DFT results

trigonal Sc2InN3 (P-3m1), (0001)-plane biaxial strain: +3%
functional: GW (G0W0@PBE)
calculated smallest direct gap: 3.355 eV

monoclinic TiIrO4 (P2_1/c), uniaxial strain ε = -0.5% along [001]
functional: DFT-PBE
calculated band gap: 0.00 eV

hexagonal MnFeAs (P-62m), (10-10)-plane biaxial strain: +1.5%
functional: DFT-PBE
net moment: 1.48 μB/atom

trigonal Bi5SbSe2Te7 (P3m1)
functional: PET-OMat-S+D3(BJ) (machine-learned potential)
bulk modulus: 38 GPa

omega-Ta (P6/mmm)
functional: PW91
elastic constant C44: -5.96 GPa

monoclinic CuCrHfSe4 (P2/m)
functional: SCAN
net moment: 0.43 μB/atom

tetragonal ordered Cd0.5Hg0.5Se (P-4m2), (001)-plane biaxial strain: +0.5%
functional: DFT-PBE
calculated band gap: 0.00 eV

hexagonal GeSi4C7 (P-6)
functional: GFN1-xTB (tight binding)
remark: doubtful: it relaxed to a cell whose proportions differ from the given one's by over 8%
calculated band gap: 0.68 eV

trigonal ordered InAs0.5Sb0.5 (P3m1), lattice parameters set to In2PSb values
functional: DFT-PBE
bulk modulus: 53 GPa

trigonal ordered ZnS0.5Se0.5 (P3m1), uniaxial strain ε = +1.5% along [11-20]
functional: Stillinger-Weber (force field)
lowest optical phonon at the zone centre (negative if imaginary): 97.40 cm⁻¹

Cu2InGaSe4 (I-4)
functional: HSE03
calculated band gap: 0.88 eV

monoclinic ordered Mg0.75Zn0.25O (C2/m)
functional: HSE06@PBE
calculated band gap: 4.87 eV

orthorhombic MnSe (Cmc2_1), uniaxial strain ε = +1% along [010]
functional: DFT-PBEsol
longest distance from Se to its first shell of neighbours: 2.473 Å
mean transverse strain: -0.360 %

Al4Se3S (P3m1)
functional: DFT (LDA)
calculated smallest direct gap: 2.114 eV

Cd3ZnS4 (Cm)
functional: PET-MAD-S 1.6 (machine-learned potential)
volume: 23.8 Å³/atom

tetragonal NbVCo3Cu3 (P-4m2)
functional: DFT-PBEsol
net moment: 0.17 μB/atom

orthorhombic IrPdGe2 (Pmc2_1)
functional: DFT-PBE
volume: 16.2 Å³/atom

wurtzite BP, (0001)-plane biaxial strain: -2%
functional: DFT-PBE
lowest optical phonon at the zone centre (negative if imaginary): 217.5 cm⁻¹
mean electronic relative permittivity: 9.145
measured: unstrained BP (zinc-blende, F-43m): electronic permittivity 8.2

cubic NiSc (Pm-3m), (001)-plane biaxial strain: -1.5%
functional: DFT (LDA)
volume: 14.4 Å³/atom
measured: unstrained NiSc (Pm-3m): volume 15.94 Å³/atom (diffraction)

hexagonal MoHfS4 (P-6m2)
functional: r²SCAN+D3(BJ)
bulk modulus: 51 GPa

WV3Se7Te (P3m1)
functional: r²SCAN+rVV10
density of states within about 0.4 eV of the Fermi level: 0.215 states/eV per atom
spin polarisation near the Fermi level: -24.16 %
largest spin moment on one atom: 1.088 μB

monoclinic Y2GeHfO7 (Cm)
functional: MACE-MPA-0 (machine-learned potential)
lowest optical phonon at the zone centre (negative if imaginary): 93.94 cm⁻¹

rhombohedral Sc2GaAlS6 (R3), uniaxial strain ε = +2% along [0001]
functional: PET-OMAD-S+D3(BJ) (machine-learned potential)
energy relative to the unstrained cell: 2.001 meV/atom
uniaxial stress, positive in tension: 1.726 GPa

Ti4PtNi3Si4 (Pm), +2.4% biaxial strain in the (001) plane
functional: vdW-DF-cx
remark: doubtful: the average over energy may be far from the value at the Fermi level itself, and can even change the other way
density of states within about 0.4 eV of the Fermi level: 0.560 states/eV per atom